When N substituting for O in cubic BaZrO3 (Pm-3m) (8.33% N) is calculated with DFT (PBEsol) (remark: doubtful), the largest spin moment on one atom is 0.434 μB.

When a (11-20)-oriented surface of KCrS2 (R-3m, #166) (t_film = 5.4 Å) is calculated with DFT (PBEsol), the largest spin moment on one atom is 2.632 μB.

We ran hybrid DFT (HSE06) on MnS2 (Pa-3, #205) and found that its largest spin moment on one atom is 1.128 μB. Experimentally, MnS2 (pyrite, Pa-3) has an ordered moment of 5 μB (for Mn).

We ran DFT-LDA on a (1 0 1)-oriented surface of CsMn2P2 (I4/mmm, #139) (t_film = 3.7 Å) and found that its largest spin moment on one atom is 3.453 μB.

When Cd replacing Al (Cd_Al) in ordered Ga0.75Al0.25N (P3m1, #156) (biaxial ε∥ = +3% on (0001), doping level 1/4) is calculated with DFT (PBEsol), the largest spin moment on one atom is 0.140 μB.

We ran DFT (r2SCAN) on a (11-20)-oriented surface of NiFe (P-6m2, #187) (t_film = 8.6 Å) and found that its largest spin moment on one atom is 3.129 μB.

We ran DFT (PBEsol) on Bi2AlFeO6 (R3) (remark: not the ground state) and found that its largest spin moment on one atom is 3.950 μB.

When CuFeTi2O6 (R3, #146) is calculated with DFT (r2SCAN), the largest spin moment on one atom is 3.832 μB.

We ran DFT (r2SCAN) on YCo2Au2As2 (Pm) (remark: doubtful) and found that its largest spin moment on one atom is 1.435 μB.

When a neutral Pb vacancy (V_Pb) in PbCdSSe (R3m, #160) (simulation box of 28 atoms) is calculated with r²SCAN+rVV10, the largest spin moment on one atom is 0.000 μB.

We ran DFT (PBEsol) on a (11-20)-oriented surface of KGdO2 (R-3m, #166) (t_film = 7.0 Å) and found that its largest spin moment on one atom is 6.773 μB.

When Ge4ZrNbTi2O16 (I222, #23) is calculated with DFT (r2SCAN), the largest spin moment on one atom is 0.223 μB.

When a freestanding sheet of CrOCl is calculated with PBE+U, the largest spin moment on one atom is 2.994 μB.

When alpha-BiFeO3 is calculated with DFT (PBE), the largest spin moment on one atom is 3.483 μB. Experimentally, BiFeO3 (R3c) has an ordered moment of 3.8 μB (for Fe, approximate).

When Bi replacing Ti (Bi_Ti) in Ba2TiRuO6 (P4/mmm, #123) (1/4 substitution) is calculated with DFT (PBE) (remark: doubtful), the largest spin moment on one atom is 1.185 μB.

When CrPS4 (C2/m, #12) is calculated with DFT (r2SCAN), the largest spin moment on one atom is 2.971 μB. Experimentally, CrPS4 (C2/m) has an ordered moment of 2.8 μB (for Cr, give or take 0.1, at 3 K, by neutron diffraction, on a powder).

When a sheet of TiVS4 (P2/m) (1 layer) is calculated with LDA (VWN) (remark: doubtful), the largest spin moment on one atom is 0.006 μB.

When a freestanding sheet of MnNiCl2I2 (Cm, #8) (2L) is calculated with DFT-LDA, the largest spin moment on one atom is 4.456 μB.

When a (0 0 1)-oriented surface of rock-salt GdN (t_film = 19.7 Å) is calculated with DFT (PBE), the largest spin moment on one atom is 6.943 μB.

We ran DFT (PBE) on a neutral H interstitial defect (H_i) in Bi2VAsO8 (C2, #5) (simulation box of 24 atoms) (remark: doubtful) and found that its largest spin moment on one atom is 0.915 μB.

When the (11-20) surface of CoFe (R-3m) (7.4 Å film) is calculated with DFT (PBEsol), the largest spin moment on one atom is 2.868 μB.

When a (010) film of NiCu2 (about 11 Å thick, with Fe for the outermost Cu) is calculated with WC (remark: doubtful), the largest spin moment on one atom is 2.965 μB.

When Ta replacing Hf (Ta_Hf) (site 2 of 2) in ordered HfGe0.5Si0.5O4 (I-4, #82) (1/4 substitution) is calculated with DFT (PBE) (remark: doubtful), the largest spin moment on one atom is 0.712 μB.

We ran DFT-LDA on Fe2TeSO8F2 (C2, #5) (remark: not the ground state) and found that its largest spin moment on one atom is 3.989 μB.